DFT results

Sr2ScNbO6 (I4/m, no. 87), -1.5% uniaxial strain along [100] / r²SCAN / average volume per atom 13.1 Å3/atom
α-GaPO4 (P3121) / LDA (remark: doubtful: it includes the strain energy of another functional's geometry) / formation energy per atom -2.31 eV per atom [experimental value: formation enthalpy -1413 kJ/mol (trigonal)]
Au4PbSnP4 (Amm2, no. 38) / r2SCAN+SOC (remark: doubtful: it includes the strain energy of another functional's geometry) / formation energy per atom -0.16 eV per atom
akimotoite (magnesium metasilicate) (R-3, no. 148) / GGA-PBE / energy per atom referenced to the P21/c structure 111.3 meV/atom
Ti2MoCu3 (P3m1, no. 156), at 15 GPa / rSCAN / density of states within about 0.2 eV of the Fermi energy 0.850 states/eV per atom
B1 indium mononitride / GFN1-xTB (tight binding) / speed of sound (longitudinal, polycrystalline) 5.472 km/s / aggregate shear-wave velocity V_S 3.129 km/s / elastic-constant Debye temperature T_D 426.0 K [experimental value: InN (wurtzite, P63mc): Debye temperature 660 K (calorimetric, calorimetry)]
Ga2Al2SiO8 (Cm) / GGA-PBEsol / directionally averaged hole effective mass (harmonic mean) 3.563 m_e
Zn2SeTe (P3m1) / AM05 / minimum optical phonon frequency ω_min at the Γ point (imaginary modes negative) 39.72 cm^-1
LaGdO3 (lanthanum gadolinium oxide) (P3m1, no. 156) / HSE03 / total magnetic moment per atom 1.40 μB/atom
thortveitite-type Mn2P2O7 (C2/m), +1% biaxial strain in the (100) plane / GGA-PBE / theoretical energy band gap 1.68 eV
TaVRe (Imma), +2% uniaxial strain along [001] / PET-MAD-S 1.6 (machine-learned potential) / average volume per atom 15.7 Å3/atom
IrPt (R-3m, no. 166) / r²SCAN / theoretical density 21.74 g/cc / average nearest-neighbor distance ⟨d_NN⟩ 2.744 angstrom / a-axis lattice constant 2.767 angstrom / c lattice constant 13.38 angstrom / min. NN distance for Pt 2.744 angstrom
HfZr2NbO8 (P-4m2, no. 115) / MACE-MPA-0 (machine-learned potential) (remark: without LO-TO splitting) / highest-frequency Γ mode without LO–TO splitting 646 cm^-1
B2 ZrCu / PET-OMat-S (machine-learned potential) / G_Hill 23.69 GPa / VRH Young's modulus 66.47 GPa / elastic stiffness constant C11 126.2 GPa / elastic stiffness constant C12 108.3 GPa / elastic stiffness constant C44 44.34 GPa [experimental value: ZrCu (amorphous): shear modulus 31.3 GPa, Young's modulus 85 GPa (melt-spun metallic glass ribbon)]
cristobalite-like boron orthophosphate, +0.8% biaxial strain in the (001) plane / GGA-PBEsol / static k value 4.9
MgZn2Te3 (Imm2, no. 44), +3% biaxial strain in the (001) plane / r²SCAN / average volume per atom 31.0 Å3/atom
rock salt thallous bromide / GGA-PBEsol / theoretical energy band gap 1.83 eV [experimental value: TlBr (Pm-3m): band gap 2.68 eV]
ZrSi3O8 (Fmm2, no. 42), +3% biaxial strain in the (100) plane, other dimensions held / GLLB-SC / theoretical minimum direct band gap 8.349 eV
chalcopyrite copper aluminium disulphide, -1% uniaxial strain along [100] / GGA-PBE / conduction-band effective mass 0.21 m_e [experimental value: unstrained CuAlS2 (I-42d): electron mass 0.12 m_e (single crystal, exciton reflectivity analysis)]
WMoS4, ultrathin sheet, +1.5% uniaxial strain in its plane, at right angles to a shortest lattice vector / Stillinger-Weber (force field) / ΔE vs. the undeformed cell 2.133 meV/atom / 2D uniaxial stress σ (positive in tension) 1.607 N/m
alpha-quartz-type carbon dioxide, at 2.5 GPa / GW (G0W0@PBEsol) / theoretical energy band gap 9.10 eV
FePSe3 (R-3, no. 148), -3.6% biaxial strain in the (0001) plane, other dimensions held / vdW-DF-cx (remark: doubtful) / density of states within about 0.2 eV of the Fermi energy 0.428 states/eV per atom
SrCaTi2O6 (P4mm, no. 99), +2.4% biaxial strain in the (001) plane / GGA-PBEsol / average volume per atom 12.0 Å3/atom
Ge4SSe3 (Pm, no. 6), -1.6% biaxial strain in the (001) plane / LDA (remark: doubtful) / directionally averaged hole effective mass (harmonic mean) 0.513 m_e